DFT results

| Crystal | Symmetry | System | Method | Remark | Result | experimental value |
|---|---|---|---|---|---|---|
| Hg2Cd2SSeTe2 | Cmm2, no. 35 | - | Stillinger-Weber (force field) | - | shear modulus (VRH average) 20.59 GPa; E_VRH 54.08 GPa; maximum zone-centre vibrational frequency of the computational cell 330.9 cm-1; ΔE_mix vs. P-42m Cd4SSeTe2 and P-42m Hg4SSeTe2 -0.925 meV/atom; isotropic Poisson ratio (VRH) 0.313; speed of sound (longitudinal, polycrystalline) 3.318 km/s | - |
| TaTi3CN3 | P4/mmm, no. 123 | - | GFN1-xTB (tight binding) | - | wavenumber of the lowest-lying optical phonon at the Brillouin zone centre (negative if imaginary) 164.5 cm-1 | - |
| AlGeS2 | R-3m, no. 166 | in the unit cell of AlSnS2 | AM05 | - | average electron speed at the Fermi level 4.640 10⁵ m/s | - |
| trigonal ZrLi2F6 | - | - | r2SCAN | - | ρ 3.719 g/cm3; mean nearest-neighbour distance 1.999 Å; unit-cell edge length a 4.938 Å; c-axis lattice parameter 4.632 Å; average Zr-site bond length (6 nearest neighbors) 2.027 Å | a = 4.98, c = 4.66 Å (diffraction) |
| SnScBa2O6 | Fm-3m, no. 225 | - | TM | - | formation energy from the elements -2.7 eV atom⁻¹ | - |
| zinc-blende SnC | F-43m | - | LDA | - | volume 15 Å³/atom | - |
| ZrScY | I4mm, no. 107 | - | PBEsol | - | θ_D^el 269.8 K | - |
| W3Hf2Ta | P4/mmm, no. 123 | in the unit cell of TaNb2W3 | PET-OMat-S (machine-learned potential) | without LO-TO splitting | highest-frequency Γ mode without LO–TO splitting 183 cm-1 | - |
| Ti4C5 | I4/m, no. 87 | - | r2SCAN | - | DOS within ~0.2 eV of E_F 0.352 states/eV per atom | - |
| CuGa3P2Te2 | P-4m2 | - | r2SCAN | - | wavenumber of the lowest-lying optical phonon at the Brillouin zone centre (negative if imaginary) 51.27 cm-1 | - |
| InCaP | P3m1, no. 156 | - | HSE06 | - | theoretical band gap E_g 0.9 eV | - |
| Sr4SbAs3H4 | Cm | - | HSE06 | - | volume 23 Å³/atom | - |
| GaZn2AgSe4 | I-42m, no. 121 | +2.4% uniaxial strain parallel to [110] | Hartree-Fock | - | ΔE vs. the undeformed cell 2.879 meV/atom; uniaxial stress (+ tensile, − compressive) 1.447 GPa | - |
| GaRe5 | Cmmm, no. 65 | (100)-plane biaxial strain: +1.5% | r2SCAN | - | volume 15 Å³/atom | - |
| TiPdNiAu | I-4m2 | - | r2SCAN | - | in-plane ρ_0 × λ (⊥ c) 16.43 10⁻¹⁶ Ω m²; ρλ figure of merit for c-axis transport 12.75 10⁻¹⁶ Ω m² | - |
| LaZnAl | P-6m2 | - | PBEsol | - | in-plane ρ_0 × λ (⊥ c) 18.30 10⁻¹⁶ Ω m²; ρλ figure of merit for c-axis transport 10.54 10⁻¹⁶ Ω m² | - |
| Cu3Mg2Ge | R-3m, no. 166 | - | r2SCAN+SOC | - | DOS within ~0.2 eV of E_F 0.249 states/eV per atom | - |
| HfZrMoRh | P4mm | at 9 GPa | r2SCAN+SOC | - | DOS within ~0.2 eV of E_F 0.765 states/eV per atom; average electron speed at the Fermi level 3.468 10⁵ m/s | - |
| BiCdInCl6 | P312, no. 149 | - | r2SCAN+SOC | - | formation energy from the elements -1.1 eV atom⁻¹ | - |
| NaCl-type GaN | - | (110)-plane biaxial strain: +4.5% | LDA | - | ΔE vs. the undeformed cell 59.42 meV/atom; ⟨σ_∥⟩ (tension positive) 20.85 GPa | - |
| Ru2Ti2C3N | Cmmm, no. 65 | - | HSE06 | - | theoretical band gap E_g 0.0 eV | - |
| AuNbTi2 | Fm-3m, no. 225 | - | PBEsol | doubtful: two programs disagree under PBEsol | electron-phonon coupling strength λ 0.164 | - |
| TaPd2 | Immm | - | PBEsol | - | wavenumber of the lowest-lying optical phonon at the Brillouin zone centre (negative if imaginary) 121.8 cm-1; electron-phonon coupling strength λ 0.420; electron mean free path λ (300 K) 8.312 nm | - |
| Bi2SrBaO2Se3 | Cm, no. 8 | - | MACE-MPA-0 (machine-learned potential) | - | wavenumber of the lowest-lying optical phonon at the Brillouin zone centre (negative if imaginary) 28.90 cm-1 | - |